Calculated properties

| Compound | Symmetry | System | Theory | Remark | Result | lab value |
|---|---|---|---|---|---|---|
| NbIrZn | No. 187 | - | PET-MAD-S 1.6 (machine-learned potential) | - | lowest zone-center optical phonon frequency (negative if imaginary) -39.44 cm-1 | - |
| YScSb2O8 | No. 119 | - | HISS | - | hole effective mass (harmonic mean over directions) 1.636 mₑ; arithmetic mean of the Voigt and Reuss shear moduli 55.18 GPa; Hill Young's modulus E_H 147.4 GPa; elastic constant C11 245.3 GPa; elastic constant C12 75.89 GPa; elastic constant C13 103.0 GPa | - |
| CaInVF6 | No. 149 | -0.75% uniaxial strain along [0001] | PBEsol | without LO-TO splitting | highest-frequency Γ mode without LO–TO splitting 491 cm-1 | - |
| PbHg4S3Se2 | C2/m | on the lattice of PbCd4S3Se2 | r²SCAN | - | theoretical band gap 0.0 eV | - |
| In2Te | R-3m | - | HISS+SOC | - | density of electronic states g(E) within roughly 0.2 eV on either side of the Fermi level 0.296 states/eV per atom | - |
| Gd2MnFe2 | Immm | at 7.5 GPa | PBEsol+SOC | - | net magnetization 2.6 Bohr magnetons per atom | - |
| Ti4PdAu | No. 65 | - | PBEsol | - | E_f -0.4 eV per atom | - |
| MnCo2CuN | No. 123 | - | PBEsol | - | bulk modulus B_0 206 GPa | - |
| TiAg2In | No. 99 | - | r²SCAN | - | E_f 0.0 eV per atom | - |
| AuSn | No. 139 | - | HSE06 | - | density of electronic states g(E) within roughly 0.2 eV on either side of the Fermi level 0.408 states/eV per atom | - |
| Fe3Al | Fm-3m | +2% biaxial strain in the (001) plane, other dimensions held | HSE06 | - | theoretical band gap 0.0 eV | unstrained Fe3Al (Fm-3m): band gap 0 eV (metallic, no gap) |
| CuSnBi | No. 216 | at 3 GPa | HSE06 | - | theoretical band gap 0.0 eV | - |
| Ba2AuAs | No. 166 | - | AM05 | - | transverse sound velocity v_t of the polycrystalline aggregate 1.466 km/s; θ_D from the mean sound velocity 146.1 K | - |
| Sc3In2YN6 | P-3m1 | - | r²SCAN | doubtful: two programs disagree under PBEsol | c-axis lattice thermal conductivity at 300 K 7.454 W/(m·K) | - |
| NbSe2Br2 | No. 12 | - | HSE06+D3 | - | theoretical band gap 1.9 eV | - |
| BaPdInGa | No. 160 | - | r²SCAN+SOC | - | atomic volume 27 A^3/atom | - |
| GaB3N4 | No. 6 | on the lattice of ScB3N4 | GFN1-xTB (tight binding) | without LO-TO splitting | highest-frequency Γ mode without LO–TO splitting 1114 cm-1 | - |
| CaIn2SnO6 | No. 146 | - | r²SCAN | - | effective mass of electrons 0.26 mₑ | - |
| CdIn2O4 | P-42m | - | B3LYP | - | lowest zone-center optical phonon frequency (negative if imaginary) 81.86 cm-1 | - |
| chalcostibite copper antimony disulfide | No. 62 | -1.5% biaxial strain in the (001) plane | TM | - | theoretical minimum direct band gap 0.909 eV | unstrained CuSbS2 (orthorhombic chalcostibite, Pnma): smallest direct gap 1.41 eV (powder, UV-VIS-NIR diffuse reflectance) |
| BeMgSi2As4 | I-42m | - | BEEF-vdW | without LO-TO splitting | highest-frequency Γ mode without LO–TO splitting 490 cm-1 | - |
| Ca3VO4 | No. 13 | - | HSE06 | - | atomic volume 13 A^3/atom | - |
| Mg2Y3Lu | No. 123 | - | MACE-MPA-0 (machine-learned potential) | - | elastic constant C44 39.40 GPa; Hill-averaged Poisson ratio 0.269; longitudinal sound speed in the polycrystalline material 3.660 km/s; transverse sound velocity v_t of the polycrystalline aggregate 2.058 km/s; θ_D from the mean sound velocity 222.2 K | - |
| GaAlNP | No. 26 | - | PET-MAD-S 1.6 (machine-learned potential) | - | θ_D from the mean sound velocity 578.1 K | - |